| crystal | space group | method | remark | computed VBM–CBM gap [eV] | experiment |
|---|---|---|---|---|---|
| RbScVBr6 | P-31c | HSE06 hybrid DFT | - | 3.25 | - |
| Cs2RbSmF6 | P21/c | HSE06 hybrid DFT | 4f levels left out | 8.41 | - |
| Y3Ni8Sn | R3m | r2SCAN meta-GGA | - | 0.00 | - |
| NaPbRhF6 | P4_2nm | HSE06 hybrid DFT | - | 4.02 | - |
| CaTaO2N (calcium tantalum oxynitride) | Pmc2_1 | GW (G0W0 from r2SCAN) | - | 2.92 | CaTaO2N (orthorhombic perovskite, Pnma): band gap = 2.4 eV (powder, diffuse reflectance) |
| FeSnF4 | C2/c | HSE06 hybrid DFT | - | 2.43 | - |
| FeAsS (iron sulfarsenide) | Pmn2_1 | HSE06 hybrid DFT | - | 0.00 | FeAsS (P21/c): band gap = 0.78 eV |
| CsTlRhF6 | P312 | HSE06 hybrid DFT | - | 0.97 | - |
| Cs2PdBr2F2 | Pmm2 | HSE06 hybrid DFT | - | 2.98 | - |
| Tl3Cr2PaSe6 | C2/m | HSE06 hybrid DFT | - | 0.00 | - |
| AcSbF8 | P2_1/m | HSE06 hybrid DFT | - | 6.18 | - |
| KMoF6 | Immm | HSE06 hybrid DFT | - | 2.20 | - |
| ZrTiMoRh | P4mm | r2SCAN meta-GGA | - | 0.00 | - |
| Pb2MnSbO8 | C2/m | HSE06 hybrid DFT | - | 0.69 | - |
| AgPdS4 | P2/c | HSE06 hybrid DFT | - | 0.00 | - |
| FeRu5Al4 | P4/mmm | HSE06 hybrid DFT | - | 0.00 | - |